First-principles data

DFT-r2SCAN gives Ru1 Si1 (space group P6₃/mmc) a formation enthalpy of -0.4 eV/atom. Measurements on Ru1 Si1 (phase not stated) find a formation enthalpy of -84.098 kJ/mol. optB88-vdW gives Ga1 In2 Mg1 Sn2 (space group Ibam) (remark: doubtful) a density of states within about 0.4 eV of the Fermi energy of 0.382 states/eV per atom. DFT-HSE06 predicts that Ag2 Cu1 In2 (space group P3̄m1) has a density of states within about 0.2 eV of the Fermi energy of 0.207 states/eV per atom. DFT-PBEsol gives Ca3 O9 Ru1 Ti1 Zr1 (space group Amm2) a density of states within about 0.4 eV of the Fermi energy of 0.230 states/eV per atom, a spin polarization near the Fermi level of -6.10 % and a maximum spin magnetic moment on a single atom of 0.482 μ_B. DFT-PBEsol predicts that C1 Ta2 Zr1 (space group Cmmm) has a volume of 16 Å^3/atom. PET-MAD-S 1.6 (machine-learned potential) gives Sc2 Sn1 (space group P4/nmm) a lowest zone-centre optic mode frequency (negative when imaginary) of 87.34 cm-1. DFT-PBEsol predicts that Mg1 Se2 Te3 Zn4 (space group R3m) (-2% uniaxial strain along [11-20]) has an electron effective mass m* of 0.10 m_e. DFT (LDA) gives Ge1 Mg1 Na2 S4 (space group I4̄2m) an orientationally averaged effective hole mass (harmonic average) of 0.916 m_e. DFT-HSE06 predicts that Ag1 Na1 S4 Sn1 Zn1 (space group I4̄) has a theoretical direct band gap of 2.087 eV. WC predicts that Ag3 Al2 Co2 (space group C2/m) (-2.4% biaxial strain in the (001) plane, other dimensions held) has a theoretical E_g of 0.0 eV. DFT-HSE06 predicts that Al1 N4 Sb1 Si1 (space group R3) has a theoretical E_g of 3.1 eV. rVV10 predicts that C6H8In2O4 (space group P-1) has a compression modulus of 26 GPa. DFT-PBEsol gives Cd1 H12 O9 Te1 (space group R3) a lowest zone-centre optic mode frequency (negative when imaginary) of 65.13 cm-1, a mean high-frequency relative permittivity of 2.914, a long-wavelength index of refraction (isotropic average) of 1.707 and a Δn (n_e − n_o) of 0.000. DFT-r2SCAN predicts that Au1 Ga3 Zr2 (space group R3̄m) (+2.4% biaxial strain in the (11-20) plane, other dimensions held) has a density of states within about 0.2 eV of the Fermi energy of 0.517 states/eV per atom and a half-trace of the in-plane stress tensor (compression negative) of 6.801 GPa. PET-OMat-S (machine-learned potential) gives Al2 Ca1 Te4 (space group I422) an elastic stiffness coefficient c44 of 17.27 GPa and a ν_H of 0.312. DFT-HSE06 predicts that Cd2 Mg3 S3 Se2 (space group Imm2) (-1.6% biaxial strain in the (010) plane) has a theoretical E_g of 2.8 eV. DFT-PBEsol predicts that Bi1 La2 O4 Te2 Y1 (space group Amm2) (-2% uniaxial strain along [010]) has a volume of 20 Å^3/atom. DFT-r2SCAN gives As1 P3 Sc2 Zr6 (space group Amm2) a density of states within about 0.4 eV of the Fermi energy of 0.592 states/eV per atom. PET-MAD-S 1.6 (machine-learned potential) predicts that Ga1 Hg1 Se2 (space group I4/mcm) (at 2 GPa) has a volume of 23 Å^3/atom. DFT-HSE06 predicts that As3 Be2 Ge1 P1 Sn1 (space group P1) (at 0.5 GPa) has a volume of 20 Å^3/atom. rVV10 predicts that C1 O2 (space group Cmce) (at 1 GPa) has a volume of 13 Å^3/atom. In the lab, C1 O2 (Pa-3) at ambient pressure shows a volume of 14.82 Å³/atom (150 K, diffraction). DFT-HSE06 predicts that Cs2 Ni1 Rh1 S4 (space group P2/c) (-3% uniaxial strain along [010], other dimensions held) has a magnetic moment per atom of 0.1 μB/atom. PBEsol+DMFT gives Ru1 Ti3 (space group Fm3̄m) (at 5 GPa) a maximum PM-phase persistent d-shell moment of 0.653 μ_B, a max. d-shell μ_inst of 1.768 μ_B and a mass enhancement factor of 1.374. rVV10 predicts that C₁₆H₈O₃ (space group P2₁2₁2₁) (remark: doubtful) has an orientationally averaged effective hole mass (harmonic average) of 6.165 m_e.